{"compound": "gallium aluminum oxide GaAlO3", "space_group": "Cm, #8", "method": "GGA-PBE", "calculated electronic band gap [eV]": 3.2, "experiment": "GaAlO3 (alloy, R-3c): band gap 6.45 eV (film, XPS energy-loss onset)"}
{"compound": "paraelectric lithium niobate", "system": "at 10 GPa", "method": "HSE06@PBE", "calculated electronic band gap [eV]": 4.7, "experiment": "LiNbO3 (R3c) at ambient pressure: band gap 3.76 eV (powder, diffuse reflectance)"}
{"compound": "HfVTi2O8", "space_group": "Cmmm", "method": "LDA+U", "calculated electronic band gap [eV]": 1.1}
{"compound": "Cd4Hg2S3Se3", "space_group": "P3m1, #156", "method": "PBE+D3(BJ)", "calculated electronic band gap [eV]": 0.0}